{"formula": "Sn2ZnO3", "sg": "P4/nmm", "case": "at p = 2 GPa", "xc": "r²SCAN+D3(BJ)", "calculated E_gap [eV]": 0.0}
{"formula": "cubic perovskite SrNbO3", "xc": "MS2", "density of states N(E) averaged over approximately E_F ± 0.2 eV [states/eV per atom]": 0.247}
{"formula": "GeSn3O4", "case": "nanosheet", "xc": "HSE06@PBE", "calculated E_gap [eV]": 3.3}
{"formula": "AgCu4As3S4", "sg": "Pm", "case": "ε_biax = +1.5% in the (001) plane", "xc": "PBE", "cell parameter a [Å]": 5.555, "lattice constant b [Å]": 3.941, "unit cell dimension c [Å]": 11.28, "density ρ [g/cm³]": 4.823, "nearest-neighbor distance averaged over all atoms [Å]": 2.293, "min. Ag–1NN distance [Å]": 2.449}
{"formula": "TiWN2", "sg": "P-6m2", "case": "P-6m2-type order, 8% pairs of dissimilar atoms", "xc": "r²SCAN", "formation energy from the elements [eV per atom]": -1.0}
{"formula": "Ge7Si", "sg": "Amm2", "xc": "HSE06", "calculated E_gap [eV]": 0.8}
{"formula": "wurtzite gallium monophosphide", "case": "ε_biax = +1% in the (0001) plane", "xc": "PET-OMat-S (machine-learned potential)", "energy difference ΔE with respect to the unstrained lattice [meV/atom]": 2.482, "⟨σ_∥⟩ (tension positive) [GPa]": 1.866}
{"formula": "alpha-quartz silicon(IV) oxide", "case": "ε_biax = -1% in the (0001) plane", "observed": "unstrained SiO2 (P3221): volume = 12.58 Å³/atom (298 K, diffraction)", "xc": "non-SCC DFTB (tight binding)", "atomic volume [A^3/atom]": 12}
{"formula": "Ni13Ga8Ge", "sg": "C2/m", "xc": "PBE", "magnetization M [μ_B/atom]": 0.0}
{"formula": "brannerite-type copper(II) metavanadate", "sg": "C2/m", "xc": "LAK", "remark": "not the ground state; doubtful", "electron effective mass m* [mₑ]": 2.52}
{"formula": "NbWS2Se2", "case": "nanosheet, biaxially strained in plane by -0.75%", "xc": "GFN1-xTB (tight binding)", "density of states N(E) averaged over approximately E_F ± 0.2 eV [states/eV per atom]": 0.670, "energy difference ΔE with respect to the unstrained lattice [meV/atom]": 0.642, "mean normal membrane stress (tension positive) [N/m]": -0.663}
{"formula": "SnPI", "sg": "Cm", "case": "sheared by +3.38% between the [010] and [001] axes", "xc": "LDA", "calculated minimum vertical band gap [eV]": 0.480}